α-tin monoxide, -2.25% biaxial strain in the (001) plane by PBE+D3 (remark: without LO-TO splitting) → highest phonon wavenumber at q = 0 (without LO–TO splitting) 510 cm⁻¹
Ni-Ag-Cu compound NiAgCu (I4mm), at 3 GPa by GGA-PBEsol → cell volume per atom 12.5 Å3/atom
strontium vanadium chromium oxide (Sr3VCrO6) (C2/c) by r2SCAN meta-GGA → net spin moment 0.09 μ_B/atom
carbon, atomically thin sheet, +2.4% biaxial strain in its plane by GGA-PBEsol → energy relative to the unstrained structure 37.11 meV per atom, mean in-plane stress (σ_xx + σ_yy)/2 (negative in compression) 9.028 N/m
magnesium zinc oxide (MgZn7O8) (P3m1) by GGA-PBEsol → enthalpy of formation -1.62 eV atom⁻¹
chalcopyrite ZnSnP2 (I-42d) by r2SCAN meta-GGA → calculated minimum vertical band gap 1.252 eV; vs lab value: band gap 1.45 eV (chalcopyrite, 300 K, direct, undoped)
vanadium tungsten silicide (VW3Si4) (Pmm2) by GGA-PBEsol → calculated density 10.38 g/cc, average distance from each atom to its closest neighbor 2.489 Å, unit cell dimension a 3.045 Å, b 7.186 Å, lattice constant c 5.223 Å, average nearest-neighbor distance at the 12-coordinate V site 2.752 Å
calcium gallium carbide (CaGa2C2) (P2/m) by r2SCAN meta-GGA (remark: doubtful) → lattice constant c 5.551 Å, average distance from each atom to its closest neighbor 2.109 Å
CdMgPI (P3m1), -1% biaxial strain in the (0001) plane by PBEsol+D3(BJ) (remark: without LO-TO splitting) → highest phonon wavenumber at q = 0 (without LO–TO splitting) 403 cm⁻¹
strontium zirconium hafnium oxide (Sr2ZrHfO6) (P4/mcc) by MACE-MPA-0 (machine-learned potential) → enthalpy of formation -3.47 eV atom⁻¹
nickel oxide (Fm-3m) by WC (remark: not the ground state; doubtful) → net spin moment 0.84 μ_B/atom
CrO (P42/mmc), +1.6% biaxial strain in the (001) plane by GGA-PBEsol → electron effective mass m* 0.66 mₑ
tetragonal ruthenium sesquisilicide by HSE06@PBE → calculated band-gap energy 0.85 eV; vs lab value: band gap 0.44 eV (tetragonal, high-temperature phase, above 1200 K, high-temperature resistivity)
potassium yttrium zirconium oxide (KYZr2O6) (P4/mmm) by r2SCAN meta-GGA → calculated minimum vertical band gap 3.559 eV
europium cadmium zinc phosphide (EuCdZnP2) (P3m1), -3% biaxial strain in the (11-20) plane by GGA-PBEsol (remark: doubtful) → electronic DOS in a window of about ±0.2 eV centered on the Fermi energy 0.338 states/eV per atom, spin polarisation near the Fermi level 81.70 %
Y4Sb2Se3 (P-43m) by LAK (remark: doubtful: the gap is so narrow that the bands may be inverted) → harmonic mean of the directional hole effective masses 0.154 mₑ
strontium tin titanium oxide (Sr2SnTiO6) (Pmm2) by GGA-PBEsol → cell volume per atom 12.6 Å3/atom
tantalum(V) nitride (Imm2) by GLLB-SC → electron effective mass m* 1.56 mₑ
vanadium cobalt phosphide (V2CoP) (I-4) by GGA-PBE → enthalpy of formation -0.61 eV atom⁻¹
fct FePt by BLYP → net spin moment 1.61 μ_B/atom; vs lab value: net moment 1.7 μB/atom
CsYCdSe3 (Cmcm), +2% biaxial strain in the (010) plane by GGA-PBE → energy relative to the unstrained structure 4.898 meV per atom, average in-plane stress (σ_xx + σ_yy)/2 (tensile > 0) 1.232 GPa
Li5PO (F-43m) by GGA-PBE → electron effective mass m* 0.13 mₑ
Zn-Sn compound Zn5Sn7 (I4mm) by PET-MAD-S 1.6 (machine-learned potential) → cell volume per atom 23.0 Å3/atom
Fe-Sn compound Fe3Sn (Pm-3m) by PW91 → cell volume per atom 13.8 Å3/atom; vs lab value: Fe3Sn (P63/mmc): volume 13.98 Å³/atom (diffraction)